Simulation summary

Task: estimate the vdW-DF result for a sheet of 3R-WS₂ in No. 160 (3L).
Answer: average electron effective mass 0.34 mₑ

Task: estimate the GGA-PBEsol result for a neutral germanium-site vacancy (VGe) (next to 3 Ge and 1 Si) in monoclinic ordered Ge₀.₁₈₇₅Si₀.₈₁₂₅ in No. 8 (32-atom supercell, Ge-rich conditions).
Answer: E_form 2.48 eV

Q: What does HSE06@PBE give for a (100) slab of orthorhombic In₂GaP₃ in No. 44 (8.0 Å thick film)?
A: The calculated bandgap is 1.95 eV.

Q: What does optB88-vdW give for a (0001) slab of trigonal LuF₃ in No. 165 (6.8 Å thick film) (remark: doubtful: it includes the strain energy of another functional's geometry)?
A: The surface energy σ is 0.75 J/m^2.

Task: estimate the MACE-MPA-0 (machine-learned potential) result for monoclinic ordered Sn₀.₅Ge₀.₅Te₀.₂₅Se₀.₇₅ in No. 8.
Answer: B_0 26 GPa

Q: What does RPBE+D3 give for a (100) slab of rutile-type SiO₂ (6.3 Å thick film) (remark: doubtful: it includes the strain energy of another functional's geometry)?
A: The surface energy σ is 1.29 J/m^2.
In experiments on SiO2 (phase not stated), the mean surface energy is 0.3 J/m².

Task: estimate the GGA-PBEsol result for monoclinic HfMoNi₂Si₈ in No. 10.
Answer: B_0 153 GPa

Task: estimate the GGA-PBEsol result for orthorhombic Ca₂Mg₂OF₆ in No. 59.
Answer: mean nearest-neighbour (NN) distance of calcium for a coordination number of 7 2.291 angstrom

Task: estimate the LDA result for a sheet of TlF-I (1-layer slab).
Answer: average electron effective mass 0.36 mₑ

Q: What does GGA-PBEsol give for a (010) film of PtNiGe₂ (about 11 Å thick, orientation given in the ordered crystal's axes, with silicon in place of the outermost germanium)?
A: The work function is 4.77 eV.

Q: What does revPBE+D3(BJ) give for rock-salt RbH in Fm-3m?
A: The calculated bandgap is 3.10 eV.
Measurements on it find an optical gap of 4.91 eV (at an unstated temperature, by optical transmission).

Task: estimate the GGA-PBEsol result for hexagonal ThGa₂ in No. 191 (remark: doubtful).
Answer: D(E) averaged from about 0.4 eV below to about 0.4 eV above E_F 0.304 states/eV per atom

Task: estimate the PET-OMat-S (machine-learned potential) result for a neutral Ga vacancy (site 1 of 3) in InGa6AlN8 in P-42m (32-atom cell, from the pure elements).
Answer: E_form 6.93 eV

Q: What does GGA-PBEsol give for a (11-20) slab of hexagonal ordered Hf₀.₅Zr₀.₅N in No. 187 (7.9 Å thick film) (remark: doubtful: it includes the strain energy of another functional's geometry)?
A: The surface energy σ is 2.78 J/m^2.

Q: What does WC give for rhombohedral GeLuScTiO₆ in No. 146?
A: The calculated bandgap is 1.85 eV.

Q: What does PBE+D4 give for a (11-20) slab of rhombohedral BAlAsBi in No. 160 (5.9 Å thick film) (remark: doubtful: it includes the strain energy of another functional's geometry)?
A: The surface energy σ is 0.76 J/m^2.

Task: estimate the r²SCAN+D3(BJ) result for a sheet of hexagonal ordered GaTe₀.₅Se₀.₅ in No. 186 (4L).
Answer: mean nearest-neighbor separation 2.496 angstrom, vertical height h between the lowest and highest atoms 29.66 angstrom and average interlayer spacing 8.277 angstrom

Task: estimate the LDA result for a (010) slab of monoclinic B₃AlP₂As₂ in No. 8 (3.4 Å thick film).
Answer: EA 4.26 eV

Task: estimate the vdW-DF-cx result for a (11-20) slab of wurtzite AlN (9.4 Å thick film).
Answer: ionization potential (IP) 5.89 eV
In the lab, AlN (P63mc) shows an ionisation energy of 9.5 eV (air-exposed epitaxial film, unchanged after sputter and anneal, synchrotron ARUPS).

Q: What does GGA-PBEsol give for a (100) slab of orthorhombic ZrPtSi₂ in No. 31 (8.1 Å thick film)?
A: The D(E) averaged from about 0.2 eV below to about 0.2 eV above E_F is 0.358 states/eV per atom.

Task: estimate the r²SCAN+D3(BJ) result for a sheet of tolbachite (CuCl2) in C2/m (3 layers).
Answer: ionization potential (IP) 7.13 eV

Task: estimate the GGA-PBEsol result for tetragonal ScMo₂Ga₄ in No. 139 (remark: without LO-TO splitting).
Answer: highest optical phonon frequency at Γ 303 1/cm

Q: What does LDA give for a substitutional phosphorus impurity at the germanium site (PGe) (site 2 of 3) in trigonal ordered Si₀.₅Ge₀.₅ in No. 164 (site fraction 1/24) (remark: doubtful)?
A: The total spin magnetic moment of the cell is 0.325 μB and the largest local spin magnetic moment μ_spin is 0.013 μB.

Task: estimate the r²SCAN result for Bi substituting for Sn in a sheet of TiSnS2Se2 (25% Bi).
Answer: D(E) averaged from about 0.4 eV below to about 0.4 eV above E_F 0.247 states/eV per atom